3C-SiC in F-43m, +3% biaxial strain in the (111) plane / RPBE / total (electronic + ionic) dielectric constant 11 [observed: unstrained SiC (3C, F-43m): static permittivity = 10]
K2NiF4-type Ca2SiO4 in I4/mmm, +2% biaxial strain in the (110) plane / DFT-LDA / electron band mass 0.62 mₑ
LiMn4O8 in R-3m, -1% strain applied along the [0001] axis / GGA-PBEsol / volume per atom 11 A^3/atom [observed: unstrained LiMn4O8 (P213): volume = 10.42 Å³/atom (293 K, diffraction)]
ordered Si0.5Sn0.5 in Pm-3m / GGA-PBE / formation energy per atom 0.5 eV/atom
Co5AgSn2 in Amm2, at a pressure of 5 GPa / GGA-PBEsol / mean density of states in a window of roughly ±0.2 eV centred on E_F 1.358 states/eV per atom / DOS spin polarization near E_F -62.10 % / highest spin moment of any atom 1.285 Bohr magnetons
NaCo2F7 in C2/c / r²SCAN / highest spin moment of any atom 3.190 Bohr magnetons
RuCoB2 in I-4m2 / PET-OMat-S (machine-learned potential) / formation energy per atom -0.2 eV/atom
hexagonal tungsten monocarbide / PBEsol+SOC / mean density of states in a window of roughly ±0.2 eV centred on E_F 0.147 states/eV per atom
TlGa3AlP5 in R3m / HSE / computed band-gap energy 1.4 eV
MoSSe, isolated sheet, isotropic in-plane strain of +0.5% / GFN1-xTB (tight binding) / computed band-gap energy 1.2 eV
LaYCo4Au4As4 in Pm, +2% strain applied along the [100] axis / GGA-PBEsol / volume per atom 17 A^3/atom
Al2PAs in R3m / MACE-MPA-0 (machine-learned potential) / C44 34.74 GPa